Calculated properties

BeFeSc2Si in C2/m, no. 12 / r2SCAN / maximum on-site magnetic moment: 2.45 μB / magnetization: 0.22 T / absolute value of the spin polarization at EF: 42 % / energy by which FM order is favored over the best competing order: 3 meV per magnetic atom
Fe7Nb4Ge6 in Im-3m, no. 229 / PBEsol / maximum on-site magnetic moment: 0.54 μB / magnetization: 0.13 T / absolute value of the spin polarization at EF: 59 %
ZnMnS2 in P3m1 / HSE06+D3 / maximum on-site magnetic moment: 4.22 μB / magnetization: 0.00 T / energy by which FM order is favored over the best competing order: -101 meV per magnetic atom
MoFeMn2O6 in P1, no. 1 / r2SCAN+U / maximum on-site magnetic moment: 4.12 μB / magnetization: 0.00 T / energy by which FM order is favored over the best competing order: -27 meV per magnetic atom; vs experiment: MoFeMn2O6 (R3): ordered moment 4 μB (for Mn, 10 K, powder neutron diffraction)
Al3Cu2Co4Hf3 in P3m1, no. 156 / r2SCAN / maximum on-site magnetic moment: 1.48 μB / magnetization: 0.10 T / absolute value of the spin polarization at EF: 11 % / energy by which FM order is favored over the best competing order: -69 meV per magnetic atom
ordered Na0.5Li0.5VCl3 in P312, no. 149 / PBE / maximum on-site magnetic moment: 2.27 μB / magnetization: 0.00 T / energy by which FM order is favored over the best competing order: -213 meV per magnetic atom
Rb3Sc2CrO6 in C2/m / PBEsol (remark: the magnetic order is undecided) / maximum on-site magnetic moment: 2.40 μB / magnetization: 0.21 T / energy by which FM order is favored over the best competing order: 0.0 meV per magnetic atom
CuMnCa2Si2 in P4/nmm, no. 129 / r2SCAN / maximum on-site magnetic moment: 3.73 μB / magnetization: 0.00 T / absolute value of the spin polarization at EF: 0.0 % / energy by which FM order is favored over the best competing order: -303 meV per magnetic atom